DFT results

compound, space group, system, method, remark, theoretical smallest direct gap [eV], experimental value
MoW₂S₃Se₃, -, sheet, HSE06@PBE, -, 2.338, -
ordered Hg₀.₅Zn₀.₅Te, R3m, fixed CdZnTe₂ cell, DFT (LDA), doubtful: the gap is so narrow that the bands may be crossed or inverted, 0.128, -
ordered Hf₀.₇₅Ti₀.₂₅S₀.₇₅Se₁.₂₅, P3m1, -, LAK, -, 0.517, -
Cs2LiSbBr6, P4/mmm, -, hybrid DFT (HSE06), -, 0.342, -
Lu2GaAlO6, R3, -, DFT (PBEsol), -, 4.188, -
ordered Mg₀.₅Zn₀.₅Se, P3m1, -, GW (G₀W₀@PBE), -, 2.862, -
AlB₂N₂P, P3m1, -, HSE06@PBE, -, 2.241, -
Al3GaO6, Cm, -3% biaxial strain in the (010) plane, PBE+D3(BJ), -, 4.402, "Al3GaO6 (alloy, R-3c): band gap 7.88 eV (film, XPS energy-loss onset)"